First-principles data

Calculations on Cu4 Ge1 S6 Sn1 in Cm, monoclinic (biaxial ε<sub>∥</sub> = +1%, (100) plane) with GGA-PBEsol yield an a-axis length of 6.457 Å, a b-axis length of 11.34 Å, a c of 6.558 Å, a crystal density of 4.656 g/cm3, a mean nearest-neighbour (NN) spacing of 2.278 Å and a d<sub>min</sub>(S–first shell) of 2.256 Å.
With HSE06 hybrid DFT, we obtain for K1 La1 Rb1 Te4 Y1 in P2/m, monoclinic an a-axis length of 7.986 Å, a b-axis length of 4.611 Å, a c of 8.803 Å, a crystal density of 4.638 g/cm3, a mean nearest-neighbour (NN) spacing of 3.263 Å and an angle β between the conventional lattice vectors a and c of 107.6 °.
With r2SCAN meta-GGA, we obtain for Ag1 S2 Y1 in P3m1, trigonal an a-axis length of 4.033 Å, a c of 6.634 Å, a crystal density of 4.637 g/cm3, a mean nearest-neighbour (NN) spacing of 2.568 Å and an average distance from S to its 4 nearest neighbors of 2.661 Å.
With r2SCAN meta-GGA, we obtain for Al2 B3 N5 in I-4m2, tetragonal (at p = 2 GPa) an a-axis length of 2.736 Å, a c of 20.04 Å, a crystal density of 3.462 g/cm3, a mean nearest-neighbour (NN) spacing of 1.678 Å, a d<sub>min</sub>(N–first shell) of 1.619 Å and a maximum first-shell bond length around nitrogen of 1.814 Å.
With r2SCAN meta-GGA, we obtain for Ag1 In1 Sc1 in Pm, monoclinic an a-axis length of 4.724 Å, a b-axis length of 3.239 Å, a c of 4.725 Å, a crystal density of 7.096 g/cm3, a mean nearest-neighbour (NN) spacing of 2.876 Å and an average distance from In to its 3 nearest neighbors of 2.728 Å.
With GGA-PBEsol, we obtain for As2 S5 Se1 Sn3 in P1, triclinic an a-axis length of 6.541 Å, a b-axis length of 6.802 Å, a c of 7.031 Å, a crystal density of 4.510 g/cm3, a mean nearest-neighbour (NN) spacing of 2.456 Å and a d<sub>min</sub>(As–first shell) of 2.275 Å.
With r2SCAN meta-GGA, we obtain for As1 Nb1 P3 Ta1 in Cm, monoclinic an a-axis length of 8.975 Å, a b-axis length of 3.315 Å, a c of 7.628 Å, a crystal density of 7.378 g/cm3, a mean nearest-neighbour (NN) spacing of 2.502 Å and an angle β between the conventional lattice vectors a and c of 118.8 °.
With r2SCAN meta-GGA, we obtain for B4 V1 in C2/m, monoclinic an a-axis length of 5.654 Å, a b-axis length of 5.559 Å, a c of 2.902 Å, a crystal density of 3.995 g/cm3, a mean nearest-neighbour (NN) spacing of 1.843 Å and an average distance from V to its 12 nearest neighbors of 2.207 Å.
When unstrained Hg1 O1 (P3121) is measured, a = 3.577, c = 8.681 Å (diffraction). When unstrained Hg1 O1 (trigonal, P3121) is measured, the density is 11.14 g/cm³. With r2SCAN+D3(BJ), we obtain for Hg1 O1 in P3<sub>2</sub>21, trigonal (biaxial ε<sub>∥</sub> = +1.5%, (11-20) plane) an a-axis length of 3.616 Å, a c of 8.892 Å, a crystal density of 10.87 g/cm3 and a lattice strain perpendicular to the (11-20) planes of -1.353 %.
Calculations on Mg2 O3 Zn1 in I4/mmm, tetragonal with r2SCAN meta-GGA yield an a-axis length of 2.989 Å, a c of 12.66 Å, a crystal density of 4.756 g/cm3, a mean nearest-neighbour (NN) spacing of 2.101 Å, a d<sub>min</sub>(O–first shell) of 2.098 Å and a maximum first-shell bond length around oxygen of 2.132 Å.
Calculations on ordered AlP<sub>0.6</sub>As<sub>0.4</sub> in R3m, rhombohedral (biaxial ε<sub>∥</sub> = +2.4%, (0001) plane) with r2SCAN meta-GGA yield an a-axis length of 4.021 Å, a c of 47.55 Å, a crystal density of 2.826 g/cm3, a mean nearest-neighbour (NN) spacing of 2.401 Å, a d<sub>min</sub>(As–first shell) of 2.457 Å and a maximum first-shell bond length around arsenic of 2.462 Å.
Calculations on Al1 As1 B2 P2 in Imm2, orthorhombic with HSE06 hybrid DFT yield an a-axis length of 3.414 Å, a b-axis length of 3.437 Å, a c of 15.22 Å, a crystal density of 3.449 g/cm3, a mean nearest-neighbour (NN) spacing of 2.079 Å and a d<sub>min</sub>(P–first shell) of 2.021 Å.
With r2SCAN meta-GGA, we obtain for B4P3Sb in Amm2 (+1.5% uniaxial strain along [001]) an a-axis length of 3.323 Å, a b-axis length of 6.665 Å, a c of 9.612 Å, a crystal density of 4.024 g/cm3, a mean nearest-neighbour (NN) spacing of 1.997 Å and a d<sub>min</sub>(Sb–first shell) of 2.157 Å.
Experiment gives Se (rhombohedral Se6, R-3) at ambient pressure a density of 4.71 g/cm³. Experiment gives Se (rhombohedral, R-3) at ambient pressure a = 11.36, c = 4.43 Å. With HSE06+D3, we obtain for rhombohedral Se in R-3 (at 8 GPa) an a-axis length of 10.65 Å, a c of 3.883 Å, a crystal density of 6.182 g/cm3, a mean nearest-neighbour (NN) spacing of 2.350 Å, a d<sub>min</sub>(Se–first shell) of 2.350 Å and a maximum first-shell bond length around selenium of 2.350 Å.
Calculations on Ta5Rh in P4/mmm with r2SCAN meta-GGA yield an a-axis length of 3.258 Å, a c of 9.755 Å, a crystal density of 16.16 g/cm3, a mean nearest-neighbour (NN) spacing of 2.810 Å, a d<sub>min</sub>(Ta–first shell) of 2.785 Å and a maximum first-shell bond length around tantalum of 3.322 Å.
Calculations on VNi in P21/m (+0.8% uniaxial strain along [010]) with r2SCAN meta-GGA yield an a-axis length of 2.477 Å, a b-axis length of 4.181 Å, a c of 4.521 Å, a crystal density of 7.790 g/cm3, a mean nearest-neighbour (NN) spacing of 2.451 Å and a d<sub>min</sub>(V–first shell) of 2.451 Å.
With r2SCAN meta-GGA, we obtain for Hg3 Mg1 Te5 Zn1 in R3m, rhombohedral an a-axis length of 4.565 Å, a c of 56.10 Å, a crystal density of 6.541 g/cm3, a mean nearest-neighbour (NN) spacing of 2.778 Å, a d<sub>min</sub>(Zn–first shell) of 2.663 Å and a maximum first-shell bond length around zinc of 2.745 Å.
With HSE06 hybrid DFT, we obtain for Hg2 Mg1 Se5 Zn2 in I-4m2, tetragonal an a-axis length of 4.188 Å, a c of 29.91 Å, a crystal density of 6.022 g/cm3 and a mean nearest-neighbour (NN) spacing of 2.550 Å.
With r2SCAN meta-GGA, we obtain for Ba3Sr3As2PBr3 in Cm (+1.2% biaxial strain in the (010) plane) an a-axis length of 8.126 Å, a b-axis length of 13.81 Å, a c of 8.205 Å, a crystal density of 4.187 g/cm3, a mean nearest-neighbour (NN) spacing of 3.175 Å and a d<sub>min</sub>(Ba–first shell) of 3.163 Å.
With r2SCAN meta-GGA, we obtain for Br6 Hg1 Rb1 Sc1 in P312, trigonal an a-axis length of 7.121 Å, a c of 7.568 Å, a crystal density of 4.049 g/cm3 and a mean nearest-neighbour (NN) spacing of 2.770 Å.
With r2SCAN meta-GGA, we obtain for Al1 Ge2 La1 Ti1 in I-4m2, tetragonal an a-axis length of 4.110 Å, a c of 12.03 Å, a crystal density of 5.867 g/cm3 and a mean nearest-neighbour (NN) spacing of 2.737 Å.
When unstrained Pb1 Se2 (I4/mcm) is measured, a = 6.427, c = 7.703 Å (powder X-ray diffraction). With r2SCAN meta-GGA, we obtain for Pb1 Se2 in I4/mcm, tetragonal (biaxial ε<sub>∥</sub> = +0.75%, (001) plane) an a-axis length of 6.525 Å, a c of 7.753 Å, a crystal density of 7.348 g/cm3, a mean nearest-neighbour (NN) spacing of 2.657 Å, a d<sub>min</sub>(Pb–first shell) of 3.213 Å and a maximum first-shell bond length around lead of 3.213 Å.
As measured, ZnGeP2 (I-42d) has a = 5.466 Å and a density of 4.04 g/cm³ (chalcopyrite, 298 K). With r2SCAN meta-GGA, we obtain for chalcopyrite ZnGeP<sub>2</sub> an a-axis length of 5.444 Å, a c of 10.72 Å, a crystal density of 4.178 g/cm3, a mean nearest-neighbour (NN) spacing of 2.339 Å, a d<sub>min</sub>(Zn–first shell) of 2.360 Å and a maximum first-shell bond length around zinc of 2.360 Å.
Experiment gives CdTe (F-43m) a = 6.477 Å and a density of 5.86 g/cm³ (300 K). With r2SCAN meta-GGA, we obtain for zinc-blende CdTe an a-axis length of 6.558 Å, a crystal density of 5.654 g/cm3, a mean nearest-neighbour (NN) spacing of 2.840 Å and an average distance from Cd to its 4 nearest neighbors of 2.840 Å.